Computed values

Au₃CuSb₂Sn₂ [P2/m], periodic 1/1 multilayer by r²SCAN+rVV10 => D(E) averaged from about 0.4 eV below to about 0.4 eV above EF 0.380 states/eV per atom
CdHfPdZn [Pmmm] by GGA-PBE (remark: doubtful: the average over energy may be far from the value at the Fermi level itself, and can even change the other way) => D(E) averaged from about 0.4 eV below to about 0.4 eV above EF 0.584 states/eV per atom
CoRu₂W [P6̄m2] by GGA-PBE => D(E) averaged from about 0.4 eV below to about 0.4 eV above EF 1.163 states/eV per atom, DOS spin polarization near EF -5.64 %, maximum spin magnetic moment on a single atom 1.359 μ_B
CNNb₄O₂ [R3̄m], periodic 1/1 multilayer by WC => D(E) averaged from about 0.4 eV below to about 0.4 eV above EF 0.440 states/eV per atom
Ti2Cr2CN3 [Cmm2], 2 + 2 superlattice by revTPSS => D(E) averaged from about 0.4 eV below to about 0.4 eV above EF 0.397 states/eV per atom, DOS spin polarization near EF 12.37 %, maximum spin magnetic moment on a single atom 2.256 μ_B
CHfNZr [P3m1], periodic 2/2 multilayer by r²SCAN => D(E) averaged from about 0.4 eV below to about 0.4 eV above EF 0.231 states/eV per atom
CsCl-type MoTa, periodic 1/1 multilayer by SCAN => D(E) averaged from about 0.4 eV below to about 0.4 eV above EF 0.632 states/eV per atom, directionally averaged bare plasma frequency 8.273 eV, direction-averaged resistivity scaling figure of merit (ρ0λ) 6.731 10⁻¹⁶ Ω m²
AlGeLa₂Pt₄Si₂ [P4mm], periodic 1/1 multilayer by GGA-PBE => D(E) averaged from about 0.4 eV below to about 0.4 eV above EF 0.526 states/eV per atom
CuHgLi₂Sb₂ [P3m1], periodic 3/3 multilayer by PBEsol+D3(BJ) => D(E) averaged from about 0.4 eV below to about 0.4 eV above EF 0.296 states/eV per atom
GePdPtSi [P2₁], periodic 2/2 multilayer by GGA-PBEsol => D(E) averaged from about 0.4 eV below to about 0.4 eV above EF 0.302 states/eV per atom
CoNiGe4 [R-3m] by GGA-PBEsol => D(E) averaged from about 0.4 eV below to about 0.4 eV above EF 0.365 states/eV per atom
A15 IrMo₃ by SCAN => D(E) averaged from about 0.4 eV below to about 0.4 eV above EF 1.067 states/eV per atom
CrMoN₄W₂ [P6̄m2], periodic 2/2 multilayer by GGA-PBE => D(E) averaged from about 0.4 eV below to about 0.4 eV above EF 0.508 states/eV per atom
AlCo₂Ti [P4/mmm] by GGA-PBEsol => D(E) averaged from about 0.4 eV below to about 0.4 eV above EF 0.633 states/eV per atom, DOS spin polarization near EF 25.66 %, maximum spin magnetic moment on a single atom 0.456 μ_B; vs experiment: AlCo2Ti (Fm-3m): ordered moment = 0.35 μB (for Co)
ordered ZrS₀.₅Se₁.₅ [P3̄m1] by GFN1-xTB (tight binding) (remark: doubtful: it relaxed to a cell whose proportions differ from the given one's by over 8%) => D(E) averaged from about 0.4 eV below to about 0.4 eV above EF 0.609 states/eV per atom
CuAuAgIn [P4/mmm], 1 + 1 superlattice by GGA-PBEsol => D(E) averaged from about 0.4 eV below to about 0.4 eV above EF 0.278 states/eV per atom